Al2SiO6H2 (Pnma, orthorhombic) by LAK → compression modulus 168 GPa
dolomite CaMgC2O6 by revTPSS → E_form -2.15 eV per atom; vs experimental value: formation enthalpy -2324.5 kJ/mol (dolomite, 298 K)
pyrite FeS2 (Pa-3, cubic) by B3LYP → E_form -0.39 eV per atom; vs experimental value: formation enthalpy -175 kJ/mol (give or take 0.021, by drop solution calorimetry)
K2Si2O5 (Cc, monoclinic) by RPBE (remark: it relaxed far from the starting structure) → E_form -2.37 eV per atom; vs experimental value: formation enthalpy -2.889 eV/atom (monoclinic, 298 K)
ferroelectric NaNO2 by optB86b-vdW → compression modulus 29 GPa; vs experimental value: bulk modulus 21.9 GPa (single crystal, X-ray diffraction in a diamond anvil cell)
rhombohedral FeBiO3 by revPBE+D3 → cell parameter a 5.592 Å, length of lattice vector c 13.772 Å; vs experimental value: a = 5.581, c = 13.876 Å (rhombohedral perovskite, 298 K)
GaBr3 (P21/c, monoclinic) by hybrid DFT (HSE06) → E_form -0.96 eV per atom; vs experimental value: GaBr3 (phase not stated): formation enthalpy -386.6 kJ/mol (298 K)
CaB3O3(OH)5·4H2O (P21/c, monoclinic) by MS2 → volume 8.5 Å³ per atom
orthorhombic Nb2Bi2SrO9 by BEEF-vdW → volume 14.6 Å³ per atom; vs experimental value: volume 13.53 Å³/atom (diffraction)
Ba2B6O13H4 (P21, monoclinic) by optB88-vdW → calculated minimum direct band gap 5.46 eV
Yb3K6P5S20 (C2/c, monoclinic) by DFT (PBE) → spin magnetic moment of Yb 0.58 μ_B
GaY (Cmcm, orthorhombic) by hybrid DFT (HSE06) → cell parameter a 4.383 Å, lattice parameter b 10.763 Å, length of lattice vector c 4.071 Å; vs experimental value: a = 4.302, b = 10.86, c = 4.073 Å (diffraction, on the paper's own axes)